Simulation summary

Q: What does r²SCAN+rVV10 give for Cu2SiS3(010) on a SiO2(100) [I-42d] substrate?
A: The work of separation is 0.86 J/m² and the interface dipole is 0.83 eV.

Q: What does r²SCAN with HSE06 band edges give for Gd on Ce's site in CeHf3O8 [P1] (in the growth that favours it most)?
A: The formation energy with Fermi level at valence band top (charge 0) is 1.10 eV and the formation energy with Fermi level at valence band top (charge -1) is 1.96 eV.

Q: What does DFT-r2SCAN give for BaIn7 [P4/mmm]?
A: The energy above hull is 2 meV/atom.

Task: estimate the DFT-r2SCAN result for the 193Ir Mössbauer spectrum of MnIr2Te6 [C2/m].
Answer: quadrupole splitting (Ir) 1.43 mm/s, field gradient Vzz (Ir) 8.07 ×10²¹ V/m² and field gradient's asymmetry (Ir) 0.98

Q: What does DFT-HSE06 give for a Sn monovacancy in Zr3Sn2Se8 [C2/m]?
A: The transition level above valence band (0/-2) is 0.22 eV and the transition level below conduction band (0/-2) is 0.68 eV.

Task: estimate the r²SCAN + SOC result for Zr2CoCu [Amm2].
Answer: orbital moments (spins along a, Co) 0.049 μB

Q: What does DFT-r2SCAN give for AgCuSnF6 [P-31c]?
A: The electrons per atom (filled shells, Cu 3d) is 9.9.

Q: What does GW (G0W0 from r²SCAN) give for BaCu2Se2 [I4/mmm]?
A: The calculated band gap is 1.4 eV.
In experiments on BaCu2Se2 (Pnma), the optical gap is 1.8 eV (roughly, at room temperature, by optical transmission and diffuse reflectance, on a polycrystal).

Q: What does r²SCAN + SOC give for Fe3Ni [P2/m]?
A: The orbital moments (spins along [1 0 −0.07], Ni) is 0.065 μB.

Task: estimate the r²SCAN with HSE06 band edges result for O on Se's site in Tb3ONSe2 [C2/m] (site 4i at 0.21 0 0.15, in the growth that favours it most).
Answer: formation energy with Fermi level in mid gap 1.47 eV

Q: What does r²SCAN+rVV10 give for Cu2HgSnTe2Se2 [C2]?
A: The rms displacement at 298 K (Se, a) is 0.110 Å, the rms displacement at 298 K (Se, b) is 0.117 Å and the rms displacement at 298 K (Se, c) is 0.116 Å.

Task: estimate the r²SCAN+rVV10 result for Ca6SiN2 [C2/m].
Answer: nearest neighbours (Ca–N) 2.37 Å and nearest neighbours (Ca–Si) 2.92 Å

Q: What does r²SCAN + SOC give for LaYCu2O2S2 [P4mm]?
A: The undoped Seebeck coefficient (900 K) is -616 μV/K.

Task: estimate the DFT-r2SCAN result for BaAuIn2Al [I4mm].
Answer: quadrupole coupling size (Au) 131 MHz and highest NQR line (Au) 65.7 MHz

Q: What does DFT-r2SCAN give for CaIrAsO6 [P-31c]?
A: The field gradient Vzz (Ir) is -22.6 ×10²¹ V/m² and the field gradient's asymmetry (Ir) is 0.00.

Task: estimate the HSE06 + SOC result for holes in AgZnF3 [Pm-3m].
Answer: Seebeck coefficient at 300 K (doping 1e+18 per cm³) 825 μV/K, Seebeck coefficient at 300 K (doping 1e+19 per cm³) 627 μV/K, Seebeck coefficient at 300 K (doping 1e+20 per cm³) 429 μV/K and Seebeck coefficient at 300 K (doping 1e+21 per cm³) 235 μV/K

Task: estimate the r²SCAN+rVV10 result for the 197Au Mössbauer spectrum of CaAu2GeS4 [I222].
Answer: quadrupole splitting (Au) -5.07 mm/s, field gradient Vzz (Au) -47.8 ×10²¹ V/m² and field gradient's asymmetry (Au) 0.01

Q: What does DFT-r2SCAN give for WMnAl [I4mm]?
A: The sizes of spin moments (with spin-orbit coupling, Mn) is 0.56 μB.

Task: estimate the r²SCAN with HSE06 band edges result for Cl at the O position in Nb2O5 [P1] (at (0.62, 0.4, 0.85), Wyckoff 1a) (remark: further charges may be stable).
Answer: transition level above valence band (+1/0) 2.89 eV and transition level below conduction band (+1/0) 0.16 eV

Task: estimate the DFT-r2SCAN result for the 193Ir Mössbauer spectrum of Y2IrPdAl4 [Amm2].
Answer: quadrupole splitting (Ir) -1.21 mm/s, field gradient Vzz (Ir) -7.48 ×10²¹ V/m² and field gradient's asymmetry (Ir) 0.55

Task: estimate the evGW0 result for BaCrO4 [Pnma] (on the r2SCAN structure).
Answer: calculated band gap 5.5 eV
In the lab, it shows a band gap of 2.63 eV.

Q: What does DFT-r2SCAN give for PbB5O7F3 [Cmc21] (at 300 K)?
A: The lattice thermal conductivity is 1.4 W/(m K), the isotopically pure lattice thermal conductivity is 1.4 W/(m K), the lattice thermal diffusivity is 0.68 mm²/s and the heat capacity weighted anharmonic linewidth percent of frequency is 2.9.

Task: estimate the DFT-r2SCAN result for Fe2Pd9Au [P4/mmm].
Answer: field gradient Vzz (Au) 3.18 ×10²¹ V/m², field gradient's asymmetry (Au) 0.00, quadrupole coupling size (Au) 42.1 MHz and highest NQR line (Au) 21.0 MHz

Q: What does r²SCAN with HSE06 band edges give for O at the F position in AcSF [P4/nmm] (at the chemical potential limit most favorable to the defect)?
A: The formation energy with Fermi level in mid gap is 0.15 eV.

Q: What does r²SCAN + SOC give for electrons in MgZn4Te5 [P3m1]?
A: The highest power factor over relaxation time (300 K) is 5.9 ×10¹⁰ W/(m K² s), the highest power factor over relaxation time (600 K) is 29 ×10¹⁰ W/(m K² s) and the highest power factor over relaxation time (900 K) is 66 ×10¹⁰ W/(m K² s).

Task: estimate the DFT-r2SCAN result for Ba2InTiO6 [Fm-3m].
Answer: spin wave stiffness 1130 meV Å² and exchange stiffness 3.2 pJ/m

Q: What does DFT-r2SCAN give for La4Au2In5 [P2/m]?
A: The field gradient Vzz (Au) is 25.9 ×10²¹ V/m², the field gradient's asymmetry (Au) is 0.24, the quadrupole coupling size (Au) is 343 MHz and the highest NQR line (Au) is 173 MHz.

Task: estimate the r²SCAN with HSE06 band edges result for W on Zn's site in Sr2ZnWO6 [P21/c] (in the growth that favours it most) (remark: further charges may be stable; The perfect crystal gains by a distortion that a defect or a carrier set off in another calculation, so it is probably unstable at 0 K, and these numbers are for the undistorted form).
Answer: formation energy with Fermi level at valence band top (charge +3) -8.90 eV, formation energy with Fermi level at valence band top (charge +2) -5.28 eV, formation energy with Fermi level at valence band top (charge +1) -1.68 eV, formation energy with Fermi level at valence band top (charge 0) 2.40 eV, formation energy with Fermi level at valence band top (charge -1) 6.54 eV and formation energy with Fermi level at valence band top (charge -2) 10.73 eV

Task: estimate the r²SCAN with HSE06 band edges result for Cl at the O position in NbO(AsO4) [P4/n] (2c site at fractional coordinates (0.25, 0.25, 0.73), growth optimized for forming this defect) (remark: further charges may be stable).
Answer: formation energy with Fermi level in mid gap 0.87 eV

Q: What does r²SCAN+rVV10 give for GaPSe3S [P1]?
A: The rms displacement along one axis at 0 K (Ga) is 0.045 Å, the rms displacement along one axis at 0 K (P) is 0.047 Å, the rms displacement along one axis at 0 K (Se) is 0.047 Å and the rms displacement along one axis at 0 K (S) is 0.056 Å.

Task: estimate the DFT-r2SCAN result for Mn2FeAl [P4mm].
Answer: Curie Weiss temperature -397 K

Task: estimate the r²SCAN+U result for NaFeMo2O8 [C2/c] (at 300 kelvin).
Answer: lattice thermal conductivity (a) 2.1 W/(m K), lattice thermal conductivity (b) 1.4 W/(m K) and lattice thermal conductivity (c) 1.0 W/(m K)